DFT results

At the PET-OMat-S (machine-learned potential) level, antiperovskite Sc3AlC (Pm-3m) shows a heat of formation of -0.6 eV/atom.
According to MACE-MPA-0 (machine-learned potential), ScInN2 (R-3m) (-3% uniaxial strain along [0001]) has a cell volume per atom of 12 Å³/atom.
At the GLLB-SC level, Ge5HfN8 (I-4) shows a conduction-band effective mass of 0.24 mₑ.
According to r2SCAN+D3(BJ), BeBrCl (Ima2) (remark: doubtful) has a hole effective mass (harmonic mean over directions) of 3.333 mₑ.
According to PBE, Sr2HfSnO6 (P4/mmm) (at 10 GPa) has a conduction-band effective mass of 0.33 mₑ.
At the PBE level, Sc2S3 (scandium(III) sulfide) (C2/m) shows a calculated E_gap of 1.0 eV. In the lab, Sc2S3 (Fddd) shows a band gap of 2.8 eV.
At the WC level, ordered ZnS0.6Se0.2Te0.2 (Imm2) (-1.5% equibiaxial strain in (001), other strain components zero) shows a strain energy per atom of 5.072 meV atom⁻¹ and a direction-averaged in-plane stress σip (positive for tension) of -2.672 GPa.
According to PBEsol, α-germanium nitride (remark: without LO-TO splitting) has a highest phonon wavenumber at q = 0 (without LO–TO splitting) of 876 1/cm. As measured, Ge3N4 (Fd-3m) has a highest zone-centre phonon of 856 cm⁻¹ (powder, Raman spectroscopy).
At the r2SCAN+rVV10 level, In4PO4I (C2/m) (remark: doubtful: it includes the strain energy of another functional's geometry) shows a heat of formation of -1.2 eV/atom.
According to PBE, In2GaAs3 (Imm2) (remark: without LO-TO splitting) has a highest phonon wavenumber at q = 0 (without LO–TO splitting) of 235 1/cm.
At the MACE-MPA-0 (machine-learned potential) level, one-dimensional long-period superstructure PdCu3 (P4/mmm) (+3.6% shear strain between [001] and [100]) shows a strain energy per atom of 4.336 meV atom⁻¹ and a shear stress of 2.992 GPa.
According to PBE+D4, B2 AuCd (Pm-3m) has a calculated E_gap of 0.0 eV.